Simulation summary

Compound; Space group; Case; expt.; Theory; Result
Zr5CN4; C2/m, no. 12; +3% equibiaxial strain in (100); -; r2SCAN; "lattice constant a 10.73 Å; unit-cell parameter b 3.364 Å; unit cell dimension c 8.230 Å; calculated density 6.802 g cm⁻³; average nearest-neighbour interatomic distance 2.295 Å; distance from carbon to the closest atom in its first coordination shell 2.276 Å"
PdSeS; Pca2_1, no. 29; under uniaxial strain of +1.5% in the [010] direction; -; rev-vdW-DF2; "lattice constant a 5.665 Å; unit-cell parameter b 7.496 Å; unit cell dimension c 5.764 Å; calculated density 5.901 g cm⁻³; average nearest-neighbour interatomic distance 2.301 Å; distance from palladium to the closest atom in its first coordination shell 2.355 Å"
In2GaSeS3; P3m1, no. 156; under uniaxial strain of +3% in the [11-20] direction; -; r2SCAN+D3(BJ); "lattice constant a 3.923 Å; unit cell dimension c 12.69 Å; calculated density 4.553 g cm⁻³; average nearest-neighbour interatomic distance 2.459 Å; distance from sulfur to the closest atom in its first coordination shell 2.308 Å; largest S–ligand distance in the first coordination shell 2.727 Å"
rock-salt HfN; Fm-3m; -; a = 4.521 Å (rocksalt, diffraction), density 13.94 g/cm³ (cubic, theoretical (X-ray) density); PBE; "lattice constant a 4.544 Å; calculated density 13.63 g cm⁻³; average nearest-neighbour interatomic distance 2.272 Å"
TiSiO4; Cmmm, no. 65; -0.5% equibiaxial strain in (001); -; PBE; "lattice constant a 6.263 Å; unit-cell parameter b 6.328 Å; unit cell dimension c 2.811 Å; calculated density 4.173 g cm⁻³; average nearest-neighbour interatomic distance 1.836 Å; distance from titanium to the closest atom in its first coordination shell 1.924 Å"
PbZnSe2; P-6m2; -; -; r2SCAN+rVV10; "lattice constant a 4.022 Å; unit cell dimension c 17.53 Å; calculated density 5.822 g cm⁻³; average nearest-neighbour interatomic distance 2.578 Å"
Cd4Zn2S3Se3; P3m1, no. 156; -; -; PBEsol; "lattice constant a 4.083 Å; unit cell dimension c 20.26 Å; calculated density 5.185 g cm⁻³; average nearest-neighbour interatomic distance 2.477 Å"
KHgCl3; Pm-3m; at 0.5 GPa; -; r2SCAN; "lattice constant a 5.251 Å; calculated density 3.969 g cm⁻³; average nearest-neighbour interatomic distance 2.843 Å; distance from chlorine to the closest atom in its first coordination shell 2.625 Å; largest Cl–ligand distance in the first coordination shell 2.625 Å; dilatation ΔV/V -1.389 %"
SrBiO3; P21/c; +4.5% biaxial strain in the (001) plane; SrBiO3 (P21/c): a = 5.948 Å (diffraction refinement in P21/n, on the paper's own axes); r2SCAN; "lattice constant a 6.226 Å; unit-cell parameter b 6.416 Å; unit cell dimension c 10.41 Å; calculated density 6.934 g cm⁻³; average nearest-neighbour interatomic distance 2.258 Å; distance from bismuth to the closest atom in its first coordination shell 2.109 Å"
Mg2SnSiO6; R3, no. 146; under uniaxial strain of -3% in the [0001] direction; -; PBEsol; "lattice constant a 5.069 Å; unit cell dimension c 13.21 Å; calculated density 4.937 g cm⁻³; average nearest-neighbour interatomic distance 1.875 Å; distance from tin to the closest atom in its first coordination shell 2.019 Å; largest Sn–ligand distance in the first coordination shell 2.133 Å"
In10GaSn; C2, no. 5; +2.4% equibiaxial strain in (001); -; PBE; "lattice constant a 11.82 Å; unit-cell parameter b 5.896 Å; unit cell dimension c 10.02 Å; calculated density 6.808 g cm⁻³; average nearest-neighbour interatomic distance 3.269 Å; distance from gallium to the closest atom in its first coordination shell 3.216 Å"
TbFe4Sb8; I4/mmm, no. 139; -; -; PBE; "lattice constant a 10.11 Å; unit cell dimension c 5.641 Å"
Sr5V3Ni2O15; P-3m1, no. 164; -; -; PBE+U; "lattice constant a 5.539 Å; unit cell dimension c 11.55 Å"
Sn2Cu5Te7; C2; -3% uniaxial strain along [001]; Sn2Cu5Te7 (C2): a = 13.544, b = 6.044, c = 9.577 Å (powder X-ray diffraction, on the paper's own axes); PBEsol; "lattice constant a 13.56 Å; unit-cell parameter b 6.106 Å; unit cell dimension c 9.236 Å; calculated density 6.340 g cm⁻³; average nearest-neighbour interatomic distance 2.564 Å; distance from copper to the closest atom in its first coordination shell 2.523 Å"
Ga6AlP2As5; R3m, no. 160; under uniaxial strain of -1% in the [0001] direction; -; r2SCAN; "lattice constant a 3.972 Å; unit cell dimension c 67.28 Å; calculated density 4.778 g cm⁻³; average nearest-neighbour interatomic distance 2.407 Å; distance from arsenic to the closest atom in its first coordination shell 2.432 Å; largest As–ligand distance in the first coordination shell 2.439 Å"
Pt3SSe5; P3m1, no. 156; -; -; PBE+D3(BJ); "lattice constant a 3.740 Å; unit cell dimension c 14.35 Å; calculated density 9.665 g cm⁻³; average nearest-neighbour interatomic distance 2.501 Å"
ReTiS2Se2; P3m1, no. 156; under 1.5 GPa; -; PBE+D3(BJ); "lattice constant a 3.301 Å; unit cell dimension c 11.68 Å; calculated density 6.873 g cm⁻³; average nearest-neighbour interatomic distance 2.436 Å; average nearest-neighbor distance at the 6-coordinate Ti site 2.468 Å"
Mn3CuP2O9; P-1, no. 2; -; -; PBE+U; "lattice constant a 6.331 Å; unit-cell parameter b 6.760 Å; unit cell dimension c 9.419 Å"
InGaO3; R-3, no. 148; -1% equibiaxial strain in (0001); -; PBE; "lattice constant a 5.245 Å; unit cell dimension c 14.42 Å; calculated density 6.745 g cm⁻³; average nearest-neighbour interatomic distance 2.000 Å; distance from oxygen to the closest atom in its first coordination shell 1.969 Å; largest O–ligand distance in the first coordination shell 2.301 Å"
SrTi3O6; P4/mmm, no. 123; -; -; PBEsol; "lattice constant a 3.846 Å; unit cell dimension c 7.660 Å; calculated density 4.796 g cm⁻³; average nearest-neighbour interatomic distance 2.061 Å"
HfTi6N7; I4/mmm; -1% biaxial strain in the (001) plane; -; r2SCAN; "lattice constant a 3.004 Å; unit cell dimension c 30.18 Å; calculated density 6.874 g cm⁻³; average nearest-neighbour interatomic distance 2.107 Å; distance from hafnium to the closest atom in its first coordination shell 2.124 Å; largest Hf–ligand distance in the first coordination shell 2.219 Å"
HfSnPtSe6; P3m1, no. 156; under uniaxial strain of +2% in the [1-100] direction; -; PBE+D3(BJ); "lattice constant a 3.818 Å; unit cell dimension c 16.95 Å; calculated density 7.591 g cm⁻³; average nearest-neighbour interatomic distance 2.639 Å; distance from selenium to the closest atom in its first coordination shell 2.525 Å; largest Se–ligand distance in the first coordination shell 2.736 Å"
Ni3AgIn6; P3m1, no. 156; -3.6% equibiaxial strain in (11-20); -; PBEsol; "lattice constant a 4.357 Å; unit cell dimension c 10.37 Å; calculated density 9.162 g cm⁻³; average nearest-neighbour interatomic distance 2.546 Å; distance from silver to the closest atom in its first coordination shell 2.685 Å; largest Ag–ligand distance in the first coordination shell 3.040 Å"
FeCoPtNi; Pmmm, no. 47; -; -; PBEsol; "lattice constant a 3.590 Å; unit-cell parameter b 3.616 Å; unit cell dimension c 3.695 Å; calculated density 12.76 g cm⁻³; average nearest-neighbour interatomic distance 2.548 Å; distance from nickel to the closest atom in its first coordination shell 2.548 Å"